DFT results

LiAgNpBr6 (P-31c, #163) was studied in r2SCAN+rVV10, where its energy above the convex hull equals 5 meV/atom, its cohesive energy Ec equals 3.46 eV/atom, its calculated density equals 5.36 g/cm³ and its spin-orbit-corrected formation energy per atom equals -1.386 eV/atom.
Within DFT (r2SCAN), Hf2NiPtCu2Al2 (P-4m2, #115) is found to have a mean imaginary part of the interband dielectric function from 800 to 2500 nm of 29.
RbBe2P3O10 (C2/c) was studied in DFT (r2SCAN), where its average volume per atom equals 13.2 Å³/atom. When RbBe2P3O10 (C2/c) is measured, the volume is 13.11 Å³/atom (diffraction).
Cu3(P2O7)2 (P-1, #2) was studied in DFT (r2SCAN), where its shear modulus equals 32.6 GPa, its modulus of elasticity equals 77.1 GPa, its Poisson's ratio ν equals 0.18, its calculated density equals 3.70 g/cm³, its incompressibility K equals 30.9 GPa and its universal anisotropy equals 4.0.
Ba5Zr2N6 (C2/c, #15) was studied in DFT (r2SCAN), where its energy above the convex hull equals 91 meV/atom, its cohesive energy Ec equals 4.96 eV/atom and its calculated density equals 5.15 g/cm³.
YRh2Ge (I4/mmm, #139) was studied in DFT (r2SCAN), where its mean imaginary part of the interband dielectric function from 800 to 2500 nm equals 17.
Hf2Ta3Si4 (P21/c) was studied in DFT (r2SCAN), where its Hf-site Vzz equals 6.89 ×10²¹ V/m², its Hf quadrupolar asymmetry parameter ηQ equals 0.50, its unsigned quadrupole coupling constant (QCC) of Hf equals 561 MHz and its highest Hf NQR frequency equals 117 MHz.
Within DFT (r2SCAN), Ni2RhPt8 (P-1, #2) is found to have an average QTAIM charge of Ni of 0.53 e, an average QTAIM charge of Rh of 0.22 e and an average QTAIM charge of Pt of -0.16 e.
Within DFT (r2SCAN), Sc3RhC4 (C2/m) is found to have an elastic stiffness constant C11 of 371 GPa, an elastic stiffness constant C12 of 113 GPa, an elastic stiffness constant C13 of 103 GPa, an elastic stiffness constant C22 of 373 GPa, an elastic stiffness constant C23 of 102 GPa and an elastic stiffness constant C33 of 345 GPa.
Rb3Li3As2 (R-3m, #166) was studied in r2SCAN+rVV10, where its hole effective mass mh* in the (001) plane equals 3.7 m_0 and its hole effective mass along c equals 1.6 m_0.
Within DFT (r2SCAN), LaNi2Sn (Pmma, #51) is found to have a partial DOS of La 5d states at EF per eV and La atom of 0.64, a partial DOS of La 4f states at EF per eV and La atom of 0.086, a partial DOS of Ni 3d states at EF per eV and Ni atom of 0.68, a partial DOS of Sn 5s states at EF per eV and Sn atom of 0.039 and a partial DOS of Sn 5p states at EF per eV and Sn atom of 0.62.
Within hybrid DFT (HSE06), Na4AlV3O8 (C2/m, #12) is found to have a calculated band gap of 2.65 eV.
Within DFT (r2SCAN), RuIr (P-6m2, #187) is found to have a plasma frequency ωp of 8.22 eV, a √⟨v_F²⟩ of 6.40 ×10⁵ m/s, a ρλ of 4.99 ×10⁻¹⁶ Ω m², a minimum plasma energy ħω_p of 8.00 eV, an ωp,max of 8.32 eV and a ρ × λ (best axis) of 4.90 ×10⁻¹⁶ Ω m².
Within DFT (r2SCAN), YSc2 (Cmcm) is found to have a product of resistivity and electron mean free path along the least favourable axis of 32.1 ×10⁻¹⁶ Ω m² and a spin polarisation of the current of 5 %.
Within DFT (r2SCAN), L12 TaCo3 (Pm-3m) is found to have a L* value of 83, a CIE a* of -1, a CIELAB yellow-blue coordinate b* of 0.00 and a colour coordinate C* (CIELAB) of 1.
Within r2SCAN + spin-orbit coupling, C10H8N2O4S (P-1, #2) is found to have a band gap Eg including spin-orbit coupling (r2SCAN) of 2.23 eV.
Within DFT (r2SCAN), YIrBN (P4/nmm, #129) is found to have a ΔEf of -1.29 eV/atom.
Within DFT (r2SCAN), WAl6 (Cmcm, #63) is found to have a ΔEf of -0.03 eV/atom.
Na2HgSnI6 (R3) was studied in r2SCAN+rVV10, where its Sn-site Vzz equals -2.31 ×10²¹ V/m² and its Sn quadrupolar asymmetry parameter ηQ equals 0.00.
Ti4MoRh3 (I4/mmm) was studied in DFT (r2SCAN), where its L* value equals 82, its CIE a* equals -3, its CIELAB yellow-blue coordinate b* equals 1 and its colour coordinate C* (CIELAB) equals 3.
Within DFT (r2SCAN), Y2ScGa6 (P6/mmm, #191) is found to have a L* value of 75, a CIE a* of 0.00, a CIELAB yellow-blue coordinate b* of 2 and a colour coordinate C* (CIELAB) of 2.
Mn4OF8 (Cc, #9) was studied in r2SCAN+U shifted to the HSE06 gap, where its photon energy at which the direct absorption coefficient reaches 1 μm⁻¹ equals 2.83 eV, its calculated offset of the absorption onset above the band gap equals 0.00 eV, its photon energy at which the direct absorption coefficient reaches 10 μm⁻¹ equals 2.84 eV, its direct-transition absorption coefficient α(589 nm) equals 0.00 per μm and its limiting efficiency of a 0.5-micrometre-thick solar cell based on the direct absorption spectrum equals 6.7 %.
Within DFT (r2SCAN), YAu4Al3 (P4/mmm, #123) is found to have a partial DOS of Y 4d states at EF per eV and Y atom of 1.06, a partial DOS of Au 5d states at EF per eV and Au atom of 0.12 and a partial DOS of Al 3p states at EF per eV and Al atom of 0.47.
Within r2SCAN+rVV10, Na2AgSnBr5 (Cmc2_1, #36) is found to have an average QTAIM charge of Na of 0.89 e, an average QTAIM charge of Ag of 0.48 e, an average QTAIM charge of Sn of 1.16 e and an average QTAIM charge of Br of -0.69 e.
Mn(C3H6O)2(SCN)2 (P-1, #2) was studied in r2SCAN+rVV10, where its average volume per atom equals 11.3 Å³/atom. When it is measured, the volume is 12.28 Å³/atom (298 K, diffraction).
Within hybrid DFT (HSE06), CsMn2PuCl8 (R-3, #148) is found to have a calculated Eg^dir of 3.72 eV.
Within r2SCAN+U, PrCrO4 (I4_1/amd, #141) is found to have a calculated density of 4.86 g/cm³.
Sr2RhTiO6 (C2/m) was studied in DFT (r2SCAN), where its average QTAIM charge of Sr equals 1.63 e, its average QTAIM charge of Rh equals 1.65 e, its average QTAIM charge of Ti equals 2.30 e and its average QTAIM charge of O equals -1.20 e.
Within DFT (r2SCAN), NbNiIr (P63/mmc) is found to have an ε2^inter(0.5 eV) of 60, an ε2^inter(0.75 eV) of 49, an ε2^inter(1 eV) of 40, an ε2^inter(1.25 eV) of 39, an ε2^inter(1.5 eV) of 28 and an ε2^inter(2 eV) of 19.
Within DFT (r2SCAN), AcMgON (Pca2_1, #29) is found to have an effective electron mass in the a direction of 0.57 m_0 and a me* along c of 0.58 m_0.
Ba6Au3Br2 (C2/m, #12) was studied in DFT (r2SCAN), where its product of resistivity and electron mean free path along the least favourable axis equals 80.0 ×10⁻¹⁶ Ω m².
Within DFT (r2SCAN), NaBiCd2F8 (I4/mmm, #139) is found to have a calculated SOC-corrected minimum direct gap of 4.71 eV.